DFT results

Within SCAN+rVV10, InGa2B2Sb5 in R3m is found to have a volume of 25.2 Å³/atom.

Within GGA-PBEsol, ordered HgSe0.5Te0.5 in P3m1, trigonal (uniaxial strain ∥ [1-100]: +1.5%) is found to have a volume of 31.8 Å³/atom.

Within rev-vdW-DF2, SbBP2 in P3m1 is found to have a volume of 19.1 Å³/atom.

Within r²SCAN, Cd7S4TeSe2 in Cm, monoclinic is found to have a volume of 27.6 Å³/atom.

Within GGA-PBEsol, RhMn in Pmma, orthorhombic is found to have a volume of 12.4 Å³/atom. Experimentally, RhMn (Pm-3m) has a volume of 14.10 Å³/atom (diffraction).

AlNaTe2 in R-3m, rhombohedral was studied in MACE-MPA-0 (machine-learned potential), where its volume equals 27.1 Å³/atom.

Within SevenNet-l3i5 (machine-learned potential), ordered Ga0.5Al0.5P in R3m, rhombohedral (P = 4.5 GPa) is found to have a volume of 19.8 Å³/atom.

Within HSEsol+SOC, In2La3 in Immm, orthorhombic (-2.4% equibiaxial strain in (010)) is found to have a volume of 30.0 Å³/atom.